Calculated properties

- cubic Ga7Pd (space group #225): SG4 formation enthalpy -0.13 eV/atom
- Sc6BiAs2Se3 (space group C2/m): AM05 calculated energy gap 0.00 eV
- orthorhombic K5H4F (space group #71): PBEsol+D3 mean atomic volume 20.7 Å3/atom
- Zr2TiHfN4 (space group P3m1): r2SCAN+SOC mean atomic volume 11.3 Å3/atom
- tetragonal GaInNa2Te4 (space group #82): DFT-PBEsol incompressibility 20 GPa
- cubic Rb2SiH6 (space group #225): DFT (LDA) static k value 5.6
- LiMgAlO3 (space group Imm2): DFT (LDA) (remark: doubtful: it includes the strain energy of another functional's geometry) formation enthalpy -3.01 eV/atom
- KInS2 (space group P3m1): r2SCAN0 calculated min. direct gap 3.663 eV
- delafossite CuLaO2 (space group #166), under uniaxial strain of +2% in the [11-20] direction: DFT-PBEsol mean atomic volume 17.8 Å3/atom [lab value: unstrained CuLaO2 (R-3m): volume 18.10 Å³/atom (diffraction)]
- monoclinic HgMn3Te4 (space group #6): HSE03 (remark: not the ground state) total magnetic moment per atom 1.87 Bohr magnetons per atom
- tetragonal AuK2H5 (space group #107): TASK m_e* 0.88 m₀
- cubic SnSe2 (space group #227): mBEEF calculated energy gap 0.94 eV [lab value: SnSe2 (trigonal, P-3m1): band gap 0.97 eV (indirect)]